DFT-PBEsol run on Pd4Ni3Fe2 (C2/m) finished: net moment = 1.0 μB/atom
vdW-DF-C09 run on BiFeCu (P4/nmm), uniaxial [001] strain of +0.8% finished: net moment = 0.8 μB/atom
DFT-PBEsol run on TbPd4Au (F-43m) finished: net moment = 1.0 μB/atom
vdW-DF2 run on AlPd2Mn (P4/mmm) (remark: not the ground state) finished: net moment = 1.0 μB/atom
DFT (r2SCAN) run on VPSe (Immm) finished: net moment = 0.2 μB/atom
DFT-PBEsol run on Ni2PdCo3Fe6 (P4/mmm) finished: net moment = 1.9 μB/atom
DFT (r2SCAN) run on PuRb2O2Cl4 (C2/m) finished: net moment = 0.2 μB/atom
hybrid DFT (HSE06) run on tetragonal V2ZnO4, at 2 gigapascals finished: net moment = 0.0 μB/atom
DFT-PBEsol run on Pd3Mn2Ge (P-3m1), at 6 gigapascals finished: net moment = 1.4 μB/atom
DFT-PBEsol run on Ti5MoFe6 (Immm) finished: net moment = 0.1 μB/atom
DFT-PBEsol run on AgMnSc2 (P4/mmm) finished: net moment = 0.2 μB/atom
MS-B86bl run on Gd2AgZn (P4/mmm), -1% biaxial strain in the (001) plane finished: net moment = 3.8 μB/atom
DFT-PBEsol run on MgMnRh2 (Fm-3m), on the lattice of MgTaRh2 finished: net moment = 0.9 μB/atom
MVS run on Ti2TaSe6 (C2/m), in the TaSn2Se6 lattice finished: net moment = 0.1 μB/atom
rVV10 run on Co3Mn2Ge (P-3m1), at 6 gigapascals finished: net moment = 1.5 μB/atom
DFT (r2SCAN) run on Ti2VNbO8 (C222) finished: net moment = 0.2 μB/atom
DFT-PBEsol run on L21 GaCo2Ti finished: net moment = 0.2 μB/atom; vs experiment: saturation moment per atom = 0.1875 μB
revM06 run on VRaF6 (R-3m) finished: net moment = 0.1 μB/atom
TM run on Ni5Co (P-62m), +2% (0001) biaxial strain finished: net moment = 0.9 μB/atom
r2SCAN+D3(BJ) run on TiHfBr6 (P-31m), +1.5% (11-20) biaxial strain (remark: doubtful: the run may have ended in a false, metastable or unconverged electronic or spin state) finished: net moment = 0.1 μB/atom
rVV10 run on VZrS3Se (Pm) finished: net moment = 0.2 μB/atom
hybrid DFT (HSE06) run on B20 CrGe (P2_13), at 3 gigapascals finished: net moment = 1.0 μB/atom
SCAN+rVV10 run on Gd3MgO (R-3m) finished: net moment = 0.0 μB/atom
TM run on Ba2RuCoO6 (Fm-3m) finished: net moment = 0.6 μB/atom